DFT results

CuPt-ordered In2PAs in R3m, -1% biaxial strain in the (0001) plane / MACE-MPA-0 (machine-learned potential) / V/N: 28 Å³ per atom
HfO₆Sr₂Ti in Pmm2, No. 25, ε_biax = +3% in the (100) plane / DFT (PBEsol) / lattice parameter along the a axis: 3.934 angstrom / unit cell dimension b: 8.171 angstrom / cell parameter along the c axis: 4.180 angstrom / density ρ: 6.150 g/cm^3 / average distance from each atom to its closest neighbor: 2.084 angstrom / shortest Hf–neighbor distance in the first coordination shell: 1.990 angstrom
natroxalate (CNaO₂), uniaxial [010] strain of -1% / DFT (PBEsol) / lowest optical-branch frequency at the BZ center (negative for an imaginary mode): 54.45 cm-1 / direction-averaged optical dielectric constant: 2.360 / mean long-wavelength refractive index: 1.536; vs experiment: unstrained CNaO2 (P21/c): refractive index 1.592 (at 589 nm, greatest principal value)
Ba₄GeIn₂Mg₂Si₃ in Fmm2, No. 42, uniaxial [001] strain of -1% / optB88-vdW / computed band gap Eg: 0.0 eV
ordered Sn₀.₃₇₅Si₀.₁₂₅Ge₀.₅ in P3m1, No. 156 / DFT (PBE) / lattice parameter along the a axis: 4.277 angstrom / cell parameter along the c axis: 14.08 angstrom / density ρ: 5.024 g/cm^3 / average distance from each atom to its closest neighbor: 2.586 angstrom / shortest Sn–neighbor distance in the first coordination shell: 2.616 angstrom / largest Sn–ligand distance in the first coordination shell: 2.711 angstrom
Ga₄Na in I4/mmm, No. 139, uniaxial [001] strain of +0.5% / DFT (PBEsol) / density of electronic states g(E) within roughly 0.2 eV on either side of the Fermi level: 0.207 states/eV per atom / strain-induced change in total energy: 0.203 meV atom⁻¹ / uniaxial stress σ (positive in tension): 0.553 GPa
TiTaCo3Al3 in P-4m2 / EAM (force field) / B0: 145 GPa
CdTe in P6₄22, No. 181, +2% [0001] uniaxial strain, lateral dimensions fixed / DFT (PBEsol) (remark: doubtful: the gap is so narrow that the bands may be crossed or inverted) / computed smallest valence-to-conduction band gap at the same k-point: 0.217 eV; vs experiment: unstrained CdTe (F-43m): band gap 1.5 eV (bulk)
ordered CdS₀.₅Se₀.₅ in R3m, No. 160, under biaxial strain of +1.5% in the (0001) plane, other dimensions fixed / DFT (PBEsol) (remark: without LO-TO splitting) / highest Γ-point phonon frequency: 253 cm-1
YIn3N4 in Pmmm / RPBE (remark: doubtful) / density of electronic states g(E) within roughly 0.2 eV on either side of the Fermi level: 0.009 states/eV per atom
rock-salt AgBr in Fm-3m, No. 225 / PET-MAD-S 1.6 (machine-learned potential) / formation energy: -0.5 eV per atom; vs experiment: formation enthalpy -100.7 kJ/mol (298 K)
ordered Mo₀.₇₅W₀.₂₅S₂ in Imm2, No. 44, +1.5% [001] uniaxial strain, lateral dimensions fixed / PBE+D3(BJ) / computed smallest valence-to-conduction band gap at the same k-point: 1.473 eV
Ge₆TiVW in P2, No. 3, uniaxial [010] strain of +1.2% / MACE-MPA-0 (machine-learned potential) / V/N: 15 Å³ per atom
Cd₂Cu₂N in P4/mmm, No. 123 / r2SCAN meta-GGA (remark: doubtful) / cell parameter along the c axis: 5.258 angstrom
NbReS4 in P-6m2 / r2SCAN+rVV10 / density of electronic states g(E) within roughly 0.2 eV on either side of the Fermi level: 0.549 states/eV per atom / DOS spin polarization near EF: 21.07 % / max. atomic spin moment ms: 0.554 μ_B
rhombohedral Ba₂BiO₆Ta / PBE0@PBE / computed smallest valence-to-conduction band gap at the same k-point: 4.428 eV; vs experiment: Ba2BiO6Ta (R-3): band gap 3.2 eV (film, 40 nm, optical absorption)
CsTlBr3 in Pm-3m / PBE+D3(BJ) / computed band gap Eg: 0.0 eV
NaLiLu2O4 in I-4m2 / HSE06@PBE / computed smallest valence-to-conduction band gap at the same k-point: 6.326 eV
BCdNaO₃ in C2/c, No. 15, constrained to the NaMgBO₃ lattice / r2SCAN meta-GGA / average distance from each atom to its closest neighbor: 1.629 angstrom / mean Cd-site bond distance (CN = 6): 2.162 angstrom
AlFeLa₂O₆ in P4/mmm, No. 123 / HSE06 hybrid DFT (remark: doubtful) / magnetic moment per atom: 0.2 Bohr magnetons per atom
B₆N₅P in P-62m, No. 189, under 4.5 GPa / GFN1-xTB (tight binding) / computed smallest valence-to-conduction band gap at the same k-point: 0.461 eV
NaCl-type CeO, under biaxial strain of -1.5% in the (111) plane, other dimensions fixed / DFT (PBEsol) (remark: without LO-TO splitting) / highest Γ-point phonon frequency: 399 cm-1
BaCaO₆Ti₂ in P4mm, No. 99 / vdW-DF-cx / V/N: 12 Å³ per atom
CaHMgN in I4₁md, No. 109, ε_biax = +0.75% in the (100) plane / DFT (PBE) / V/N: 14 Å³ per atom
Sr2FeMnO6 in Fm-3m / PET-OMat-S (machine-learned potential) / V/N: 12 Å³ per atom
Au₇Cu in C2/m, No. 12, ε_biax = +1% in the (100) plane / DFT-LDA (remark: doubtful: the k-mesh, or the interpolation on it, may be too coarse) / density of electronic states g(E) within roughly 0.2 eV on either side of the Fermi level: 0.251 states/eV per atom
ordered W₀.₇₅Mo₀.₂₅Se₂ in Imm2, No. 44, ε_biax = +1% in the (001) plane / PBE+D3(BJ) / lattice parameter along the a axis: 3.313 angstrom / unit cell dimension b: 25.79 angstrom / cell parameter along the c axis: 5.668 angstrom / density ρ: 8.771 g/cm^3 / average distance from each atom to its closest neighbor: 2.532 angstrom / shortest W–neighbor distance in the first coordination shell: 2.528 angstrom
ordered Sn₀.₅Si₀.₅O₂ in P2₁, No. 4 / DFT (PBE) / density ρ: 3.481 g/cm^3 / average distance from each atom to its closest neighbor: 1.749 angstrom / lattice parameter along the a axis: 5.281 angstrom / unit cell dimension b: 4.936 angstrom / cell parameter along the c axis: 7.715 angstrom / conventional-cell β: 90.04 degrees
WMoS2Te2 in P3m1, -3% biaxial strain in the (0001) plane / PBE+D3(BJ) / lattice strain perpendicular to the (0001) planes: 1.149 %
ordered AlAs₀.₅Sb₀.₅ in R3m, No. 160, uniaxial [11-20] strain of -1% / PET-MAD-S 1.6 (machine-learned potential) (remark: without LO-TO splitting) / highest Γ-point phonon frequency: 354 cm-1
PbSnTe₂ in R-3m, No. 166 / PBE0 / computed band gap Eg: 1.3 eV
cubic spinel Ga₂O₄Zn / revPBE (remark: doubtful: it includes the strain energy of another functional's geometry) / formation energy: -1.6 eV per atom